Calculated properties

With LAK, we obtain for Nb4CN2 (I4/mmm) a DOS near E_F (about ±0.2 eV) of 0.421 states/eV per atom. Calculations on half-Heusler TaFeSb (+1.5% uniaxial strain along [110]) with DFT (PBE) (remark: doubtful) yield a reciprocal of the direction-averaged inverse hole effective mass of 0.956 m_0. Calculations on In2GaAs3 (I-4m2) (-1.2% biaxial strain in the (001) plane) with HSEsol yield a calculated lowest direct bandgap of 0.553 eV. Calculations on a two-dimensional crystal of Hf2Ti2S4TeSe3 (+1.5% uniaxial strain along a shortest lattice vector) with HSE06 hybrid DFT (remark: doubtful) yield an E_vac − E_CBM of 5.1 eV. Calculations on GeSi3O8 (Immm) with PW91 (remark: doubtful: it includes the strain energy of another functional's geometry) yield a ΔE_f of -2.4 eV/atom. With Stillinger-Weber (force field), we obtain for ZnCdSeTe (Pmm2) (-2% uniaxial strain along [010]) a strain-induced change in total energy of 2.263 meV per atom and a uniaxial stress (tension positive) of -1.312 GPa. With DFT (PBE), we obtain for tetragonal BaTiO3 (+3% biaxial strain in the (110) plane) a lowest optical phonon frequency at Γ (imaginary shown as negative) of -185.6 cm⁻¹. With DFT (PBE), we obtain for Ta2O5 (Cmmm) (-2% uniaxial strain along [010]) an atomic volume of 14 Å^3/atom. In experiments on unstrained Ta2O5 (Pmmm), the volume is 12.73 Å³/atom (diffraction). Calculations on HYO2 (Pmn21) with PBE0@PBE yield a calculated lowest direct bandgap of 7.355 eV. Calculations on HfZrS3Se (P3m1) (-1% uniaxial strain along [0001]) with PBE+D3(BJ) yield a lowest optical phonon frequency at Γ (imaginary shown as negative) of 29.77 cm⁻¹. Calculations on Mg2MnB6 (C2/m) with MACE-MPA-0 (machine-learned potential) yield an atomic volume of 9 Å^3/atom. With GFN1-xTB (tight binding), we obtain for NbMo3SSe7 (P3m1) a DOS near E_F (about ±0.4 eV) of 0.294 states/eV per atom. Calculations on a two-dimensional crystal of RuNiCl6 (+0.5% biaxial strain in its plane) with DFT (PBEsol) yield a calculated bandgap of 0.4 eV. With r2SCAN meta-GGA, we obtain for NbSiC2 (P63mc) (at 8 GPa) an atomic volume of 12 Å^3/atom. With PET-OMat-S (machine-learned potential), we obtain for ZrSi5C2Ge4 (Cm) a G_H of 38.50 GPa, a Young's modulus (Voigt–Reuss–Hill average) of 100.8 GPa, a Poisson's ratio (Voigt–Reuss–Hill average) of 0.309, a polycrystalline P-wave velocity of 5.845 km/s, a v_t (polycrystal) of 3.075 km/s and a Debye characteristic temperature from elastic data of 386.6 K. With r2SCAN meta-GGA, we obtain for GeSe2 (P-3m1) (remark: doubtful: it includes the strain energy of another functional's geometry) an E − E(I-42d) of 173.6 meV per atom.